{"compound": "phosphonium bromide", "space_group": "#129", "system": "strained +1.5% in shear between [100] and [001]", "method": "HSE06+D3", "calculated min. direct gap [eV]": 5.464, "strain energy Es [meV atom⁻¹]": 0.101, "shear stress [GPa]": 0.168}
{"compound": "rock-salt MgSe", "space_group": "Fm-3m", "system": "-3% uniaxial strain along [111]", "method": "DD-r2SCANH", "calculated min. direct gap [eV]": 4.205, "observed": "unstrained MgSe (zinc blende, F-43m): band gap = 4.05 eV (300 K)"}
{"compound": "Al6 As1 P3 Sb2", "space_group": "#156", "system": "+1% axial strain along [0001] at fixed cross-section", "method": "HSE06", "calculated min. direct gap [eV]": 0.821}
{"compound": "ordered In0.6Ga0.4P0.4Sb0.6", "space_group": "#5", "system": "(010)-plane biaxial strain: +1.6%", "method": "HISS", "calculated min. direct gap [eV]": 1.172, "strain energy Es [meV atom⁻¹]": 4.273, "mean biaxial stress (tension positive) [GPa]": 1.502}
{"compound": "Al4 In3 P7", "space_group": "#160", "system": "under uniaxial strain of +3.6% in the [1-100] direction", "method": "HISS", "calculated min. direct gap [eV]": 2.726}
{"compound": "C1 Ge2 Pt3 Ti3", "space_group": "#119", "method": "r2SCAN", "calculated min. direct gap [eV]": 0.863}
{"compound": "Hf1 Hg1 Se2", "space_group": "#156", "method": "HSE06", "calculated min. direct gap [eV]": 1.064}
{"compound": "ordered Cd0.2Zn0.8S", "space_group": "#160", "system": "constrained to the CdZn4Se5 lattice", "method": "HISS", "calculated min. direct gap [eV]": 2.803, "observed": "Cd0.2Zn0.8S (alloy, F-43m): band gap = 3.25 eV (film, 190 nm, optical absorption)"}
{"compound": "Al2 Ga1 N3", "space_group": "#71", "method": "GLLB-SC", "calculated min. direct gap [eV]": 4.957, "observed": "Al2 Ga1 N3 (alloy, P63mc): band gap = 4.87 eV (film, optical transmittance and reflectance)"}
{"compound": "Al1 Cl2 F2 K1", "space_group": "#123", "method": "HSE03", "calculated min. direct gap [eV]": 6.601, "harmonic mean of the directional hole effective masses [m_e]": 1.419}
{"compound": "ordered In0.75Al0.25Sb", "space_group": "#160", "method": "r2SCAN+SOC", "calculated min. direct gap [eV]": 0.179}
{"compound": "F1 O4 S1 Tl3", "space_group": "#215", "method": "mBJ", "calculated min. direct gap [eV]": 4.547}
{"compound": "ordered Mg0.5Zn0.5O", "space_group": "#166", "method": "r2SCAN0", "calculated min. direct gap [eV]": 6.068, "observed": "Mg0.5Zn0.5O (alloy, P63mc): band gap = 4.5 eV (film)"}
{"compound": "tetragonal thallium indium telluride", "space_group": "#140", "system": "pressurized to 4.5 GPa", "method": "HSE06", "calculated min. direct gap [eV]": 0.660}
{"compound": "Cd1 Mg2 O3", "space_group": "#164", "system": "pressurized to 4 GPa", "method": "evGW0@PBEsol", "calculated min. direct gap [eV]": 4.200}
{"compound": "ordered NaIn0.5Ga0.5S2", "space_group": "#82", "method": "HLE17", "calculated min. direct gap [eV]": 3.050}
{"compound": "Bi1 In2 S2 Sb1", "space_group": "#8", "system": "under uniaxial strain of -2% in the [010] direction", "method": "vdW-DF3-opt1", "calculated min. direct gap [eV]": 0.609}
{"compound": "ordered YClI1.5Br0.5", "space_group": "#1", "method": "HSE06+D3(BJ)", "calculated min. direct gap [eV]": 3.845, "harmonic mean of the directional hole effective masses [m_e]": 1.026, "polycrystalline shear modulus in the Voigt-Reuss-Hill approximation [GPa]": 5.58, "polycrystalline Young's modulus (Hill) [GPa]": 14.52, "νH": 0.300}
{"compound": "ordered Mg0.125Cd0.875S", "space_group": "#156", "method": "GW (G0W0 from r2SCAN)", "calculated min. direct gap [eV]": 2.537}
{"compound": "chalcopyrite CuBS2", "system": "(110)-plane biaxial strain: +3%", "method": "HSE03", "calculated min. direct gap [eV]": 2.715, "observed": "unstrained CuBS2 (I-42d): band gap = 3.61 eV (powder, UV-Vis diffuse reflectance)"}
{"compound": "B3PAsSb", "space_group": "Cm", "method": "evGW0@r2SCAN", "calculated min. direct gap [eV]": 1.706}
{"compound": "caesium nitrite", "space_group": "#5", "method": "DD-r2SCANH", "calculated min. direct gap [eV]": 7.717}
{"compound": "Ac1 Bi1 Na2 Se4", "space_group": "#10", "method": "AM05+SOC", "calculated min. direct gap [eV]": 1.424}
{"compound": "Ga1 O3 Y1", "space_group": "#167", "method": "HISS", "calculated min. direct gap [eV]": 7.272}